Calculations on C₉H₈INO₂S (space group #2) with r2SCAN+D3(BJ) yield a lowest optical phonon at the zone centre (negative if imaginary) of 36.00 cm⁻¹.
With LDA, we obtain for HfK₂HF₅ (space group #38) a computed band gap of 4.7 eV.
Calculations on TiSc₂O (space group #194) ((0001) biaxial strain, ε = +1%) with BEEF-vdW yield a volume of 16 Å³/atom.
Calculations on RhAgTl₂Cl₆ (space group #225) with HSE06 (remark: doubtful: two programs disagree under PBEsol) yield a hole mass (harmonic mean over directions) of 1.571 m_e.
With r2SCAN, we obtain for YSc2S3 (space group P-3m1) (-1% uniaxial strain along [11-20]) a lattice constant a of 3.759 Å, a lattice constant c of 9.268 Å, a density of 4.051 g/cm³, a mean distance to the nearest neighbour of 2.635 Å, a shortest distance from S to its first shell of neighbours of 2.612 Å and a longest distance from S to its first shell of neighbours of 2.741 Å.
With r2SCAN, we obtain for Ni₅Pt₄ (space group #12) (FM ordering) a density of states within about 0.4 eV of the Fermi level of 1.074 states/eV per atom, a spin polarisation near the Fermi level of -62.27 % and a largest spin moment on one atom of 0.904 μB.
Calculations on NiMo₂As (space group #11) with PBEsol yield a volume of 14 Å³/atom.
Calculations on C₈H₃₂N₄O₁₆P₄ (space group #82) (at 2 GPa) with r2SCAN+D3(BJ) yield a computed smallest direct gap of 6.410 eV.
With r2SCAN, we obtain for Au₄AgBa₂Sb₃ (space group #115) (+2.25% uniaxial deformation along [110]) a mean transverse strain of -0.846 %.
With r2SCAN+D3(BJ), we obtain for C₁₈H₁₂N₆NiS₄ (space group #2) (at 3 GPa) a longest distance from C to its first shell of neighbours of 1.399 Å and a change in volume of -11.89 %.
Calculations on SnUS (space group #129) with HSE06 (remark: doubtful: the cells may be in different spin or electronic states, so their differences needn't come from the stated change) yield a lowest optical phonon at the zone centre (negative if imaginary) of -30.89 cm⁻¹.
Calculations on W3Mo4 (space group Fmm2) (+0.8% uniaxial strain along [001]) with r2SCAN yield a density of states within about 0.2 eV of the Fermi level of 0.523 states/eV per atom, an energy relative to the unstrained cell of 1.039 meV/atom and a uniaxial stress, positive in tension of 2.685 GPa.
When SnO2 (P42/mnm) is measured, the volume is 11.92 Å³/atom (diffraction). With rigid-ion Morse (force field), we obtain for rutile SnO2 (space group P42/mnm) a volume of 12 Å³/atom.
With PBEsol, we obtain for Zn₂LaSbAs (space group #129) a density of states within about 0.2 eV of the Fermi level of 0.370 states/eV per atom.
With r2SCAN, we obtain for Zr₂CaBaO₆ (space group #38) (in the BaCaTi₂O₆ lattice) (remark: doubtful) a hole mass (harmonic mean over directions) of 1.286 m_e.
With HSE06, we obtain for CoC₄N₂H₄Br₂ (space group #65) a computed band gap of 1.9 eV.
Calculations on HfMgN₂ (space group #156) with HSE06 yield a computed band gap of 3.5 eV.
Calculations on Ge4SSeTe2 (space group R3m) (R3m order with 20% unlike pairs) with HSE06 yield a computed band gap of 0.6 eV.
With HSE06, we obtain for Ge₂Cu₃ZnO₆ (space group #99) (remark: doubtful: it includes the strain energy of another functional's geometry) an energy of formation of -0.7 eV/atom.
As measured, LiTaO3 (R3c) has a smallest direct gap of 4.9 eV (298 K). With PBEsol, we obtain for LiTaO3 (space group Pnma) a computed smallest direct gap of 2.569 eV.
Calculations on Na2InFeO4 (space group P2/m) with PBEsol (remark: doubtful) yield a mean electron mass of 3.90 m_e.
With HSE06, we obtain for Rh₄Zr₄SbAs₃ (space group #215) (-1.5% uniaxial deformation along [001]) (remark: doubtful) a mean electron mass of 0.32 m_e.
Calculations on InCr₂C (space group #160) with PBEsol yield a bulk modulus of 181 GPa.
Calculations on Al₂CoY (space group #63) with r2SCAN yield a density of states within about 0.2 eV of the Fermi level of 0.719 states/eV per atom, a shear modulus (Hill average) of 51.23 GPa, a Young's modulus (Hill average) of 130.3 GPa, a Poisson's ratio (Hill average) of 0.272, a longitudinal speed of sound in a polycrystal of 5.866 km/s and a transverse speed of sound in a polycrystal of 3.284 km/s.
Experimentally, Y5Ge3 (P63/mcm) at ambient pressure has a band gap of 0 eV (metallic, no gap). Calculations on Y₅Ge₃ (space group #193) (at 6 GPa) with r2SCAN yield a computed band gap of 0.0 eV.
With PBEsol, we obtain for Ni₆Co₃Mn₅ (space group #8) (remark: doubtful) a density of 9.268 g/cm³, a mean distance to the nearest neighbour of 2.393 Å, a lattice constant a of 20.40 Å, a lattice constant b of 2.440 Å, a lattice constant c of 5.799 Å and a β of the conventional cell of 93.91 °.
Calculations on Na2NbBr4I2 (space group I4/mmm) with r2SCAN yield a density of 3.916 g/cm³, a mean distance to the nearest neighbour of 2.841 Å, a lattice constant a of 7.194 Å, a lattice constant c of 11.67 Å and a mean distance from the Na site to its 12 nearest neighbours of 3.780 Å.
With HSE12s, we obtain for Cu₈U₃ScSi₈ (space group #107) a density of states within about 0.4 eV of the Fermi level of 0.233 states/eV per atom, a spin polarisation near the Fermi level of 3.11 % and a largest spin moment on one atom of 1.985 μB.
Calculations on W₃Se₄STe (space group #8) (at 1 GPa) with rev-vdW-DF2 yield a computed band gap of 0.8 eV.
Calculations on LiCoCl3 (space group Cmc21) (spins ferromagnetic) with HSE06+D3(BJ) yield a largest spin moment on one atom of 2.644 μB.
With TASK, we obtain for TlCuSe (space group P63/mmc) a mean electron mass of 0.25 m_e.
Calculations on NbCrPt14 (space group P-1) with PBEsol yield an energy of formation of -0.3 eV/atom.